C16H14K2N6O5 (C2): calculated and measured properties

### Volume
| source | value | notes |
|---|---|---|
| lab | 11.07 Å³/atom | 296 K, diffraction |
| r²SCAN+rVV10 | 10.32 Å³/atom | calculated |